DFT results

## NbSBr (R3m)
r2SCAN+rVV10 results
density: 5.08 g/cm3
energy relative to the most stable decomposition products: 21 meV atom⁻¹
atomisation energy per atom: 5.03 eV/atom

## Ga4CdSb4S (#160)
r2SCAN+rVV10 results
density: 5.44 g/cm3
energy relative to the most stable decomposition products: 8 meV atom⁻¹
atomisation energy per atom: 3.09 eV/atom

## BiPtPd5Gd (#123)
r²SCAN results
net magnetization: 0.00 μ_B/atom

## Bi2MnEu (#139)
r²SCAN results
E_f: -0.58 eV/atom

## VPd2Be2 (P4mm)
r²SCAN results
cell volume per atom: 11.8 Å3/atom

## AgCuSe (silver copper selenide) (#63)
r²SCAN results
net magnetization: 0.00 μ_B/atom

## ThRa2P2 (#166)
r2SCAN+rVV10 results
density: 6.47 g/cm3
energy relative to the most stable decomposition products: 52 meV atom⁻¹
atomisation energy per atom: 4.54 eV/atom
DOS(EF): 0.53 per eV per atom

## Ni4Sc3Si4 (#71)
GGA-PBE results
shear modulus of elasticity: 91 GPa
elastic modulus (E): 226 GPa

## FeBa4O5 (#63)
r2SCAN+U results
computed Eg (direct): 1.69 eV

## TaLa2LiO6 (#12)
r²SCAN results
density: 7.31 g/cm3
energy relative to the most stable decomposition products: 18 meV atom⁻¹
atomisation energy per atom: 6.82 eV/atom

## AuNi4Lu (#216)
r²SCAN results
density: 12.51 g/cm3
energy relative to the most stable decomposition products: 4 meV atom⁻¹
atomisation energy per atom: 4.77 eV/atom
DOS(EF): 0.86 per eV per atom

## InOCl (indium oxide chloride) (#59)
r2SCAN+rVV10 results
computed Eg (direct): 3.36 eV

## Ti3MnN4 (#139)
r²SCAN results
density: 5.60 g/cm3
atomisation energy per atom: 6.15 eV/atom
DOS(EF): 0.40 per eV per atom

## LuPbO2F (#62)
r2SCAN+rVV10 results
E_f: -2.90 eV/atom

## NbS2I2 (#12)
an optimally tuned hybrid with spin-orbit coupling results
computed band gap Eg: 2.24 eV

## Ni2La3Si2B12 (#139)
r²SCAN results
cell volume per atom: 11.7 Å3/atom

## RuAlBa2O6 (#123)
r²SCAN results
cell volume per atom: 12.3 Å3/atom

## Ga4Zr (#139)
GGA-PBE results
density: 6.80 g/cm3
energy relative to the most stable decomposition products: 33 meV atom⁻¹
atomisation energy per atom: 3.70 eV/atom
DOS(EF): 0.45 per eV per atom

## BaK2I4 (#55)
r2SCAN+rVV10 results
net magnetization: 0.00 μ_B/atom

## Pt2SmSi2 (#139)
GGA-PBE results
remark: 4f levels left out
computed band gap Eg: 0.00 eV
observed: Pt2SmSi2 (P4/nmm): band gap 0 eV (a metal, no gap)

## HfPd (Cmcm)
GGA-PBE results
bulk modulus K: 147 GPa

## anatase (titania)
an optimally tuned hybrid results
computed band gap Eg: 3.82 eV
observed: band gap 3.2 eV (anatase, bulk value)

## Be2Gd2O5 (#15)
GGA-PBE results
shear modulus of elasticity: 81.7 GPa
elastic modulus (E): 206 GPa

## ordered In0.4Al0.6P (#119)
r2SCAN+rVV10 results
E_f: -0.56 eV/atom